PET-OMAD-S (machine-learned potential) predicts that InAlBN<sub>3</sub> [P3m1] (remark: without LO-TO splitting) has a top optical phonon of 1103 cm⁻¹.

GGA-PBEsol gives PtP<sub>2</sub> [C2/c] (remark: without LO-TO splitting) a top optical phonon of 483 cm⁻¹.

r²SCAN gives a sheet of MoTe<sub>2</sub> (+4.8% uniaxial strain along a shortest lattice vector) (remark: without LO-TO splitting) a top optical phonon of 289 cm⁻¹.

GGA-PBEsol gives beta-Sn (-1% biaxial strain in the (001) plane) (remark: without LO-TO splitting) a top optical phonon of 139 cm⁻¹. Measurements on unstrained Sn (beta-Sn, body-centred tetragonal, I41/amd) find a highest zone-centre phonon of 125.1 cm⁻¹ (300 K, Raman scattering).

rev-vdW-DF2 gives PtOS [P3m1] (remark: without LO-TO splitting) a top optical phonon of 433 cm⁻¹.

GGA-PBEsol predicts that a sheet of BiSbSe3 (remark: without LO-TO splitting) has a top optical phonon of 201 cm⁻¹.

PET-OMat-S (machine-learned potential) gives CSi<sub>7</sub> [R3m] (remark: without LO-TO splitting) a top optical phonon of 730 cm⁻¹.

Tersoff (force field) predicts that Ge<sub>3</sub>Si<sub>5</sub> [Pmm2] (+3% biaxial strain in the (001) plane, other dimensions held) (remark: without LO-TO splitting) has a top optical phonon of 480 cm⁻¹.

GGA-PBE gives TiAl [P-6m2] (remark: without LO-TO splitting) a top optical phonon of 337 cm⁻¹.

r²SCAN predicts that HgTe [P3221] (+1.5% biaxial strain in the (0001) plane) (remark: without LO-TO splitting) has a top optical phonon of 179 cm⁻¹. Experiment gives HgTe (zinc blende, F-43m) a highest zone-centre phonon of 116 cm⁻¹ (film, 1.5 K, resonant Raman scattering).

GGA-PBE predicts that Sr2ZrTiO6 [P4mm] (remark: without LO-TO splitting) has a top optical phonon of 781 cm⁻¹.

PET-MAD-S 1.6 (machine-learned potential) gives SrCaPI [P4/mmm] (remark: without LO-TO splitting) a top optical phonon of 211 cm⁻¹.

PET-MAD-S 1.6 (machine-learned potential) predicts that cubic NbC (remark: without LO-TO splitting) has a top optical phonon of 409 cm⁻¹. Experiment gives it a zone-centre TO phonon of 17 THz (zone-centre optical mode, TO and LO not distinguished).

GGA-PBEsol predicts that Al<sub>4</sub>Sb<sub>3</sub>P [P-43m] (-3% biaxial strain in the (001) plane) (remark: without LO-TO splitting) has a top optical phonon of 382 cm⁻¹.

PET-OMat-S (machine-learned potential) gives HgCd<sub>3</sub>S<sub>3</sub>Se [P3m1] (on the lattice of HgZn3S3Se) (remark: without LO-TO splitting) a top optical phonon of 364 cm⁻¹.

GGA-PBEsol predicts that Cd3HgSe4 [P3m1] (remark: without LO-TO splitting) has a top optical phonon of 191 cm⁻¹.

LDA gives NaCl-type LaTe (remark: without LO-TO splitting) a top optical phonon of 158 cm⁻¹.

PET-MAD-S 1.6 (machine-learned potential) gives cubic perovskite KSnI<sub>3</sub> (at 2 GPa) (remark: without LO-TO splitting) a top optical phonon of 110 cm⁻¹.

PET-OMAD-S (machine-learned potential) gives Ta<sub>4</sub>GeC<sub>3</sub> [P-43m] (+1.5% uniaxial strain along [001], other dimensions held) (remark: without LO-TO splitting) a top optical phonon of 669 cm⁻¹.

MACE-MPA-0 (machine-learned potential) gives Co<sub>2</sub>RuSi [Fm-3m] (on the lattice of Co2FeSi) (remark: without LO-TO splitting) a top optical phonon of 277 cm⁻¹.

MACE-MPA-0 (machine-learned potential) predicts that MgZn<sub>3</sub>S<sub>4</sub> [P3m1] (remark: without LO-TO splitting) has a top optical phonon of 361 cm⁻¹.

BLYP gives L12 LuGa<sub>3</sub> (+4.5% uniaxial strain along [111]) (remark: without LO-TO splitting) a top optical phonon of 172 cm⁻¹.

PET-OMat-S (machine-learned potential) predicts that SnTe<sub>2</sub> [Fd-3m] (remark: without LO-TO splitting) has a top optical phonon of 153 cm⁻¹.

PET-OMat-S (machine-learned potential) gives B2 ZrPd [Pm-3m] (remark: without LO-TO splitting) a top optical phonon of 134 cm⁻¹.